Formula & Symmetry & System & Functional & Remark & Result & measured \\
\hline
monoclinic C₁₂H₆Se₆ & C2/c & P = 2 GPa & r²SCAN+D3(BJ) & doubtful: two programs disagree under rVV10 & lattice parameter a 22.59 angstrom; length of lattice vector b 9.722 angstrom; c 5.802 angstrom; change in cell volume -12.49 % & C12H6Se6 (C2/c): a = 24.64, b = 11.077, c = 5.64 Å (single crystal, 295.02 K, single-crystal X-ray diffraction, on the paper's own axes) \\
NpNi2Ge2 & P4/mmm & +1% uniaxial strain along [001] & DFT (PBEsol) & - & net magnetization 0.00 μB per atom & - \\